Simulation summary

We ran DFT-r2SCAN on MgS (space group P42/mnm) (at 2 GPa) and found that its lattice constant a is 6.695 Å, its lattice constant c is 4.054 Å, its density is 2.061 g/cm³, its mean distance to the nearest neighbour is 2.400 Å, its shortest distance from S to its first shell of neighbours is 2.400 Å and its longest distance from S to its first shell of neighbours is 2.441 Å. When MgS (cubic, Fm-3m) at ambient pressure is measured, the density is 2.68 g/cm³ (theoretical density).
When orthorhombic Ti₂Hf₂N₄SO (space group Amm2) is calculated with SCAN+rVV10, the hole mass (harmonic mean over directions) is 0.598 m_e.
We ran DFT-r2SCAN on rhombohedral SnCdPb₂Te₄ (space group R-3m) and found that its density is 7.400 g/cm³, its mean distance to the nearest neighbour is 3.159 Å, its lattice constant a is 4.511 Å, its lattice constant c is 44.16 Å and its mean distance from the Te site to its 6 nearest neighbours is 3.190 Å.
We ran DFT-PBEsol on fcc Cu and found that its bulk modulus is 164 GPa. When it is measured, the bulk modulus is 133 GPa (typical textbook value).
We ran DFT-r2SCAN on orthorhombic TiTaSi₂ (space group Amm2) and found that its density is 7.951 g/cm³, its mean distance to the nearest neighbour is 2.471 Å, its lattice constant a is 3.678 Å, its lattice constant b is 3.465 Å, its lattice constant c is 9.341 Å and its mean distance from the Ta site to its 7 nearest neighbours is 2.632 Å.
We ran AM05 on NaAgO2 (space group C2/c) and found that its hole mass (harmonic mean over directions) is 2.500 m_e.
We ran rVV10 on rhombohedral PtP₂O₂ (space group R-3m) (P = 3 GPa) (remark: without LO-TO splitting) and found that its highest zone-center phonon frequency is 566 cm⁻¹.
When triclinic Rb₃CsH₄Se₄ (space group P1) is calculated with DFT-PBEsol, the mean distance from Rb to its 10 nearest neighbours is 3.458 Å.
We ran SevenNet-0 (machine-learned potential) on cubic BaO (space group F-43m) and found that its formation energy is -2.5 eV per atom. Experimentally, BaO (Fm-3m) has a formation enthalpy of -2.87 eV/atom (298 K).
When Ag4SnBi (space group P4/mmm) is calculated with PET-OMat-S (machine-learned potential), the formation energy is 0.1 eV per atom.
We ran DFT-r2SCAN on rhombohedral PtCdF₆ (space group R-3) and found that its density is 6.343 g/cm³. In the lab, PtCdF6 (R-3) shows a density of 6.28 g/cm³ (LiSbF6 type, powder).
When rhombohedral BiY₂KO₆ (space group R3) (P = 8 GPa) is calculated with evGW0@r2SCAN, the computed smallest direct gap is 4.099 eV.
When orthorhombic SiC (space group Cmmm) (P = 8 GPa) is calculated with DFT (LDA), the volume is 13 Å³ per atom. In experiments on SiC (R3m) at ambient pressure, the volume is 10.36 Å³/atom (diffraction).
When trigonal Nb₂Ta₃CN₄ (space group P3m1) is calculated with DFT-r2SCAN, the formation energy is -1.1 eV per atom.
We ran DFT-PBEsol on wurtzite ZnSe (space group P6₃mc) (P = 4 GPa) and found that its elastic constant C33 is 145.1 GPa, its elastic constant C44 is 22.39 GPa, its Poisson's ratio (Hill average) is 0.350, its longitudinal speed of sound in a polycrystal is 4.587 km/s, its transverse speed of sound in a polycrystal is 2.201 km/s and its elastic Debye temperature is 266.1 K. Experiment gives ZnSe (F-43m) at ambient pressure a Poisson's ratio of 0.28 (polycrystal, CVD), a longitudinal speed of sound of 4.58 km/s, a transverse speed of sound of 2.46 km/s and a Debye temperature of 276 K (calorimetric, T→0 limit from published cryogenic heat capacities).
We ran DFT-HSE06 on C15 Co₂Nb (space group Fd-3m) (+3% axial strain in the [111] direction) and found that its lowest optical phonon at the zone centre (negative if imaginary) is -110.7 cm⁻¹.
We ran DFT-r2SCAN on tetragonal AgZr₂Sc₂ (space group I4/mmm) and found that its lattice constant a is 3.226 Å, its lattice constant c is 21.25 Å, its density is 5.711 g/cm³ and its mean distance to the nearest neighbour is 3.070 Å.
When orthorhombic Mg₃HgSTe₃ (space group Amm2) is calculated with MACE-MPA-0 (machine-learned potential), the formation energy is -0.8 eV per atom.
When orthorhombic AgKO₂ (space group Cmcm) is calculated with r2SCAN+D4, the highest zone-centre vibration of the computed cell is 597.2 cm⁻¹.
We ran DFT-r2SCAN on orthorhombic Mg₃O₂Se (space group Immm) and found that its mean electron effective mass is 0.27 electron masses.
We ran DFT-r2SCAN on tetragonal Li₂GeMoN₄ (space group I-4) and found that its lowest optical phonon at the zone centre (negative if imaginary) is 244.1 cm⁻¹.
When monoclinic GaInSbP (space group Cm) is calculated with DFT-r2SCAN, the density is 5.184 g/cm³, the mean distance to the nearest neighbour is 2.499 Å, the lattice constant a is 15.92 Å, the lattice constant b is 4.214 Å, the lattice constant c is 10.05 Å and the β of the conventional cell is 106.0 °.
We ran DFT-HSE06 on monoclinic Sc₅LaO₉ (space group Cm) and found that its volume is 12 Å³ per atom.
We ran DFT-PBEsol on Al2Si2O7 (space group C2/m) and found that its mean electron effective mass is 0.41 electron masses.